[DFT-r2SCAN] LiTiF5 [C2/c]: theoretical smallest valence-to-conduction band separation at the same k-point = 4.77 eV
[DFT-HSE06] BiCoO(AsO4) [P-1]: theoretical smallest valence-to-conduction band separation at the same k-point = 4.10 eV, theoretical Eg^SOC = 3.80 eV
[DFT-HSE06] orthorhombic SrPbO3 [Pnma]: theoretical smallest valence-to-conduction band separation at the same k-point = 1.38 eV, theoretical Eg^SOC = 1.36 eV, theoretical minimum direct band gap with spin-orbit coupling = 1.36 eV; vs measured: band gap 1.76 eV (optical)
[DFT-HSE06] Rb3CeU2Se6 [C2/m]: theoretical smallest valence-to-conduction band separation at the same k-point = 1.04 eV
[DFT-HSE06] Ba5Bi3O11 [Amm2]: theoretical smallest valence-to-conduction band separation at the same k-point = 0.53 eV
[DFT-HSE06] Cu2CdO3 [Pmmn]: theoretical smallest valence-to-conduction band separation at the same k-point = 2.95 eV
[DFT-HSE06] La2CoCrO6 [P21/c]: theoretical smallest valence-to-conduction band separation at the same k-point = 2.98 eV
[r²SCAN+U+rVV10] FeZrBr6 [C2/c]: theoretical smallest valence-to-conduction band separation at the same k-point = 2.59 eV